Computed values

HSE predicts that rhombohedral KTiO(OH)3 [R3, #146] has a formation energy of -1.9 eV per atom.

r²SCAN+U gives tetragonal MgNiSiO4 [P4122, #91] a formation energy of -2.6 eV per atom.

HSE06+D3 gives tetragonal CuInI2 [I-42d, #122] a formation energy of -0.3 eV per atom.

r²SCAN+rVV10 gives tetragonal KSr2Cr4P4 [P4/nmm, #129] a formation energy of -0.7 eV per atom.

r²SCAN predicts that tetragonal Rb2PbTi2O6 [I4/mmm, #139] has a formation energy of -2.5 eV per atom.

r²SCAN predicts that Ni2InRhO6 [R3] has a formation energy of -1.2 eV per atom.

r²SCAN+rVV10 predicts that monoclinic TiGe2F8 [Pc, #7] has a formation energy of -2.9 eV per atom.

r²SCAN predicts that NiZn3 [I4/mmm] has a formation energy of -0.2 eV per atom.

r²SCAN+rVV10 gives orthorhombic Cs2MgS2 [Ibam, #72] a formation energy of -1.5 eV per atom.

r²SCAN+rVV10 gives BaYCuTe2Se [Cmcm] a formation energy of -1.6 eV per atom.

r²SCAN predicts that tetragonal Zr5O4 [I4/m, #87] has a formation energy of -2.4 eV per atom.

HSE predicts that InGaO3 II has a formation energy of -1.8 eV per atom.

In experiments on ZnSeO4 (phase not stated), the formation enthalpy is -674 kJ/mol. r²SCAN predicts that tetragonal ZnSeO4 [I-4, #82] has a formation energy of -1.0 eV per atom.

r²SCAN+U predicts that Na2CoSiO4 [Pc] has a formation energy of -2.3 eV per atom.

r²SCAN gives SrPd9Hg2 [I4/mmm] a formation energy of -0.2 eV per atom.

r²SCAN gives trigonal Ti4SiB7 [P-3m1, #164] a formation energy of -1.0 eV per atom.

r²SCAN gives tetragonal ordered TaGa0.5Al0.5 [P4mm, #99] a formation energy of 0.0 eV per atom.

r²SCAN gives hexagonal Hf5Sn2B8 [P-6m2, #187] a formation energy of -0.9 eV per atom.

r²SCAN+rVV10 gives La12PtBi6Se5 [C2/m] a formation energy of -1.7 eV per atom.

r²SCAN gives cubic ThMnNi4 [F-43m, #216] a formation energy of -0.3 eV per atom.

HSE gives rhombohedral Zn2HfO4 [R-3, #148] a formation energy of -2.3 eV per atom.

When MgCl2 (R-3m) is measured, the formation enthalpy is -642 kJ/mol, or -2.22 eV/atom (standard enthalpy, from Born-Haber cycle data). r²SCAN predicts that orthorhombic MgCl2 [Pnnm, #58] has a formation energy of -2.1 eV per atom.

GGA-PBEsol gives rhombohedral Sr4Ag3As3I2 [R3m, #160] a formation energy of -1.0 eV per atom.

r²SCAN+rVV10 predicts that monoclinic PdAlTe2 [P2/m, #10] has a formation energy of -0.4 eV per atom.

vdW-DF3-opt2 gives monoclinic Li2(NH3)2Te [C2/m, #12] a formation energy of -0.5 eV per atom.

r²SCAN predicts that orthorhombic NiRh3 [Cmcm, #63] has a formation energy of 0.0 eV per atom.

r²SCAN predicts that Nb6AlPb [P4/nmm] has a formation energy of 0.0 eV per atom.

In experiments on YZn (Pm-3m), the formation enthalpy is -89.79 kJ/mol, or -0.4653 eV/atom (powder, 298 K, zinc vapour pressure by dew point). r²SCAN gives YZn [Cmcm] a formation energy of -0.4 eV per atom.

r²SCAN predicts that Y2GaAlO6 [P21/c] has a formation energy of -3.3 eV per atom.

HSE predicts that orthorhombic ordered Sc0.25Al0.75N [Amm2, #38] has a formation energy of -1.4 eV per atom.

Experimentally, Ni(OH)2 (P-3m1) has a formation enthalpy of -129.1 kcal/mol (298 K, EMF and calorimetry). r²SCAN+U+rVV10 gives trigonal Ni(OH)2 [P-3m1, #164] a formation energy of -1.2 eV per atom.

HSE predicts that monoclinic NaCaScSe3 [C2/m, #12] has a formation energy of -1.9 eV per atom.